Computed values

- InGaSe2 (R3m), sheet, 3 layers: revTPSS (remark: doubtful) IP 5.13 eV
- MgZn2O3 (Imm2), (0 1 0) surface plane, 19.6 Å film: DFT-PBE IP 6.12 eV
- BeCdSSe (R3m), (11-20) surface plane, 3.9 Å film: TPSS IP 6.30 eV
- titanium orthosilicate (TiSiO4) (Cmmm), (0 1 0) surface plane, 12.7 Å film: DFT-PBEsol IP 7.64 eV
- InB2N3 (R-3c), sheet, 1 layer: DFT (LDA) IP 5.65 eV
- Ga4AlPAs4 (I-4m2), (1 0 0) surface plane, 6.0 Å film: DFT-HSE06 IP 5.54 eV
- GaVC2 (R3m), (11-20) surface plane, 6.5 Å film: DFT-PBEsol IP 4.39 eV
- In2CS (R3m), (11-20) surface plane, 5.8 Å film: PBE0 IP 5.47 eV
- Cu2O (Pn-3m), (111) surface, 10.0 Å film: DFT-PBE IP 4.82 eV [lab value: ionisation energy = 5.78 eV ((111) face, 90 K, 6 eV laser photoemission)]
- zinc-blende CdSe (F-43m), (110) surface, 10.8 Å film: DFT-PBEsol IP 5.65 eV [lab value: CdSe (phase not stated): ionisation energy = 6.62 eV (single crystal, (110) face, 1x1 surface)]
- β-H2CdO2, 2D sheet, 2 layers: DFT (LDA) IP 4.33 eV
- SnSSe (Cm), sheet, 2 layers: PBE+rVV10L (remark: doubtful) IP 6.17 eV
- Cs4RbF5 (C2/m), (0 1 0) surface plane, 6.4 Å film: HSE06@PBE IP 6.63 eV
- In2PSb (R3m), (11-20) surface plane, 4.4 Å film: DFT-PBE IP 5.10 eV
- SnGeO4 (Cmmm), (0 1 0) surface plane, 10.0 Å film: HSE06@PBE IP 8.54 eV
- BeTe (F-43m), (110) surface, 11.9 Å film: DFT-PBEsol IP 5.24 eV
- Pb6S5Se (P-3m1), (10-10) surface plane, 10.9 Å film: DFT-PBEsol IP 4.83 eV
- rutile TiO2 (P42/mnm), (001) surface, 8.9 Å film: HSEsol IP 7.47 eV [lab value: ionisation energy = 7.57 eV (single crystal, (001) face, UPS work function plus XPS valence-band edge)]
- calcium oxide (CaO), (0 0 1) surface plane, 19.4 Å film: DFT (LDA) IP 4.39 eV
- 2H-WTe2 (P63/mmc), sheet, 1 layer: DFT (LDA) IP 4.98 eV
- SnPtS2Se2 (Pm), sheet, 3 layers: PBE+D3(BJ) (remark: doubtful) IP 5.97 eV
- Li3Al2GaO6 (C2/m), (0 1 0) surface plane, 8.5 Å film: HSE06@PBE IP 7.34 eV
- Si3C2Ge (C222_1), (1 1 0) surface plane, 9.1 Å film: DFT-PBEsol IP 4.68 eV
- GeSi2C2Sn (P3m1), (11-20) surface plane, 3.5 Å film: DFT-PBE IP 4.89 eV